Computed values

| formula | space group | system | method | volume [Å³/atom] | experiment |
|---|---|---|---|---|---|
| NbSn3S8 | R-3m | - | DFT-PBE | 24 | - |
| Ni | Fm-3m | - | RPBE | 11 | volume = 10.94 Å³/atom (diffraction) |
| zirconium disulfide | No. 225 | - | PET-OMAD-S (machine-learned potential) | 20 | - |
| TiGeSi | No. 22 | uniaxially strained by -1.5% along [100] | DFT-PBEsol | 15 | - |
| Cd₅S₂Se₂Te | No. 160 | - | RPBE | 31 | - |
| indium bismuthide | No. 129 | - | PBE+D3(BJ) | 29 | volume = 29.88 Å³/atom (diffraction) |
| MgGeTi₂O₆ | No. 146 | (11-20) plane strained biaxially by +1.5% | SevenNet-0+D3(BJ) (machine-learned potential) | 11 | - |
| PbMg₂SSe₂ | No. 164 | - | DFT-r2SCAN | 22 | - |
| cubic perovskite cesium cadmium fluoride | No. 221 | - | PET-OMat-S (machine-learned potential) | 19 | - |
| CrB-type CuZr | - | (100) plane strained biaxially by -1.5% | PET-OMat-S (machine-learned potential) | 17 | - |
| VPt2Se4Te2 | C2/m | -1.6% uniaxial strain along [010] | PBE+D3(BJ) | 22 | - |
| Ga₂Al₂SbAs₃ | No. 8 | - | DFT-PBE | 25 | - |
| GaAlN₂ | No. 187 | - | DFT-r2SCAN | 10 | - |
| In3Al3As2Sb4 | Cm | - | SevenNet-0 (machine-learned potential) | 31 | - |
| HgSiNP | No. 156 | uniaxially strained by +1.5% along [11-20] | DFT-PBE | 18 | - |
| Ta2WPtSi4 | Pm | - | DFT-PBE | 15 | - |
| Cr₂CoGa | No. 225 | - | DFT-PBE | 13 | - |
| Ba₃Al₃SiGe₂ | No. 155 | (0001) plane strained biaxially by +4.5% | DFT-PBE | 30 | - |
| Ta2NbN3 | R32 | +0.8% biaxial strain in the (10-10) plane | DFT-r2SCAN | 11 | - |
| GeSb₂Se₂Te₂ | No. 166 | (0001) plane strained biaxially by -1.5% | DFT-r2SCAN | 27 | - |
| PtPdSi₂ | No. 26 | uniaxially strained by +2% along [001] | DFT-r2SCAN | 15 | - |
| MgZn2O3 | P63mc | - | DFT-PBEsol | 12 | - |
| yttria | No. 167 | - | PET-OMAD-S (machine-learned potential) | 14 | Y2O3 (Ia-3): volume = 14.90 Å³/atom (295 K, diffraction) |
| Ga₄As₃P | No. 215 | - | MACE-MPA-0 (machine-learned potential) | 23 | - |